Computed values

We ran DFT-LDA on trigonal ZrTiS4 in P-3m1, no. 164 (+3% biaxial strain in the (0001) plane, other dimensions held) (remark: doubtful: the gap is so narrow that the bands may be crossed or inverted) and found that its calculated minimum direct band gap is 0.057 eV.

When hexagonal MgCd2S3 in P6_3mc, no. 186 (-1% biaxial strain in the (10-10) plane) is calculated with HSE06@PBE, the calculated minimum direct band gap is 2.570 eV.

When monoclinic In2GeSiO7 in Cm, no. 8 is calculated with r2SCAN meta-GGA, the calculated minimum direct band gap is 3.154 eV.

When monoclinic AlGa3N4 in Cm, no. 8 is calculated with revPBE, the calculated minimum direct band gap is 2.716 eV. Measurements on AlGa3N4 (alloy, P63mc) find a band gap of 3.95 eV (film, 106 nm, 300 K, spectroscopic ellipsometry).

We ran GW (G0W0@PBE) on tetragonal InAlN2 in P4/mmm, no. 123 and found that its calculated minimum direct band gap is 3.150 eV. Measurements on Al0.5In0.5N (alloy, wurtzite, P63mc) find an optical gap of 2.56 eV (film, sputtered on sapphire, degenerate n-type 10^20-10^21 cm-3, Burstein-Moss shifted).

We ran PBE0@PBE on monoclinic GaAl5P6 in Cm, no. 8 (+2% biaxial strain in the (100) plane) and found that its calculated minimum direct band gap is 3.097 eV.

When cubic CaF2 in Fm-3m, no. 225 (+4.5% shear strain between [001] and [110]) is calculated with GW (G0W0@PBE), the calculated minimum direct band gap is 10.89 eV. Measurements on unstrained CaF2 (Fm-3m) find a smallest direct gap of 12.1 eV (far-UV reflectance).

We ran r2SCAN meta-GGA on Mg2ZnO3 in Immm (-2.4% biaxial strain in the (010) plane) and found that its calculated minimum direct band gap is 4.459 eV.

We ran DFT-LDA on trigonal HgTe in P3_221, no. 154 (at 1 GPa) and found that its calculated minimum direct band gap is 0.642 eV. Experiment gives HgTe (F-43m) at ambient pressure a band gap of 0 eV (a semimetal, at an unstated temperature).

When hexagonal K2Be2AsP in P-6m2, no. 187 is calculated with SCAN, the calculated minimum direct band gap is 1.377 eV.

When tetragonal perovskite PbTiO3 (-0.8% biaxial strain in the (001) plane) is calculated with DFT (PBEsol), the calculated minimum direct band gap is 2.438 eV.

When perovskite KMgF3 (+3% biaxial strain in the (001) plane) is calculated with HSE06@PBE, the calculated minimum direct band gap is 9.465 eV.